First-principles data

iron distannide (FeSn2) (Fm-3m) was studied in r2SCAN meta-GGA, where its volume equals 21.8 Å³/atom. In experiments on FeSn2 (I4/mcm), the volume is 18.97 Å³/atom (diffraction).